Formula, Space group, System, measured, Functional, Remark, Result
BiBrO₂Sn, I4mm, -, -, DD-r2SCANH, -, theoretical smallest direct gap 2.807 eV
As₄HgIn₄S, R3m, -, -, HISS, -, volume per atom 27.5 Å3/atom
K3As, P63/mmc, -, volume = 36.99 Å³/atom (diffraction), PET-OMAD-S (machine-learned potential), -, volume per atom 36.5 Å3/atom
AsKLiNa, R3m, -, -, PBEsol, -, isotropic shear modulus μ (Hill approximation) 11.23 GPa; VRH-averaged elastic modulus E 27.46 GPa; elastic stiffness constant C11 48.64 GPa; elastic stiffness constant C12 10.55 GPa; elastic stiffness constant C13 5.17 GPa; elastic stiffness constant C33 22.07 GPa
AuBiF₆, Fm3̄m, -, -, r2SCAN+rVV10, "doubtful: a missing or small moment may come from starting with too little spin, or none", DOS within ~0.2 eV of EF 0.444 states/eV per atom
AsIn₄Sb₃, R3m, at the lattice parameters of In₄PSb₃, -, PBEsol, without LO-TO splitting, top zone-centre optical mode 209 cm-1
CdZn4S3Te2, R3m, -, -, PBEsol, -, volume per atom 23.7 Å3/atom
Mg₃N₃Ta, Cmcm, -, -, MACE-MPA-0 (machine-learned potential), doubtful: the cell is unstable against strain in DFT, bulk elastic modulus 104 GPa
LuMo₂Si₂, I4/mmm, -, -, BLYP, doubtful: it includes the strain energy of another functional's geometry, ΔEf -0.28 eV per atom
CdHg₂S₃SeZn, Pm, -, -, PBEsol, -, isotropic shear modulus μ (Hill approximation) 18.62 GPa; VRH-averaged elastic modulus E 50.68 GPa; frequency of the highest optical mode at Γ in the computed cell 304.8 cm-1; ΔE_mix vs. Pm Cd₃ZnS₃Se and Pm Hg₃ZnS₃Se 0.745 meV atom⁻¹; VRH Poisson's ratio 0.361; polycrystalline longitudinal sound velocity 3.642 km s⁻¹
CoO₈S₂Sr, C2/m, -, -, HSE06, -, ΔEf -1.93 eV per atom
La2AgSn, Fm-3m, -, -, PET-OMat-S (machine-learned potential), -, ΔEf -0.56 eV per atom
CsIrTe₂, P6₃/mmc, -, -, HSE06, -, lowest optical phonon frequency at Γ (imaginary shown as negative) 24.57 cm-1
CNTiW, I4₁md, -, -, r2SCAN, -, volume per atom 10.0 Å3/atom
Cs₂F₅Mo, P4/mmm, (001) in-plane biaxial strain of +0.75%, -, HLE17, not the ground state, total magnetic moment per atom 0.38 μB per atom
BaSi₃Zn₄, P4/mmm, -, -, PBEsol, -, bulk elastic modulus 75 GPa
tantalum monophosphide (TaP), I4₁md, -3.6% strain applied along the [001] axis, -, optB88-vdW, -, lowest optical phonon frequency at Γ (imaginary shown as negative) 139.5 cm-1
RbLiF2, Cmcm, -, -, PBEsol, doubtful, hole conductivity effective mass (directional harmonic mean) 3.333 m_e
BrClIInMg, Pmmm, -, -, r2SCAN, doubtful: the cell and its end members may not have kept one structure, ΔE_mix vs. P4/mmm MgInBr₂Cl and P4/mmm MgInI₂Cl 4.458 meV atom⁻¹
F₆LiSrZn, P312, -, -, vdW-DF-cx, -, volume per atom 13.6 Å3/atom
Ir₃RuSr₈, Pm3̄m, +2% strain applied along the [111] axis, -, LAK, -, volume per atom 33.3 Å3/atom
α-PbO2-type tin(IV) oxide, -, -, "SnO2 (P42/mnm): refractive index = 2.1; SnO2 (rutile, P42/mnm): electronic permittivity = 4 (directional average)", r2SCAN, -, mean electronic dielectric constant ε∞ 4.209; isotropically averaged refractive index n(λ → ∞) 2.052
AsAu₂Ba₂Sn, P6̄m2, -, -, r2SCAN, -, volume per atom 29.9 Å3/atom
CaMg₂P₂, P3̄m1, "-3.6% [0001] uniaxial strain, lateral dimensions fixed", -, r2SCAN, -, mean nearest-neighbour (NN) spacing 2.636 Å; minimum first-shell distance around Ca 2.964 Å; maximum distance from Ca to its first-shell neighbors 2.964 Å
VMo2CrO6, R3, at 2 GPa, -, HSE06, -, volume per atom 9.5 Å3/atom
cobalt(II) metasilicate (CoSiO₃), Pmma, -, -, LDA, -, total magnetic moment per atom 0.60 μB per atom
SSe₂Sn₅Te₂, R3m, -, -, PET-OMAD-S (machine-learned potential), -, elastic stiffness constant C44 42.85 GPa; VRH Poisson's ratio 0.304; polycrystalline longitudinal sound velocity 3.508 km s⁻¹; polycrystalline transverse sound velocity 1.862 km s⁻¹; Debye temperature derived from elastic moduli 205.3 K
Ba₂CaO₃S₃Zn₃, R3, (0001) in-plane biaxial strain of -3%, -, r2SCAN, -, theoretical smallest direct gap 3.282 eV
BrH₄INa₂O₂, Pmm2, -, -, HSE06+BSE, -, binding energy Eb of the lowest-energy direct exciton 0.597 eV; energy of the first bright exciton 4.204 eV; index of refraction at 589 nm (excitons included) 1.815
In4SSe, C2/m, -, -, AM05, -, theoretical band-gap energy 0.00 eV
GeBr4, I-42m, -, -, M06-SX, -, theoretical smallest direct gap 4.964 eV
TaPTe, C2/m, -, -, SG4, -, volume per atom 19.0 Å3/atom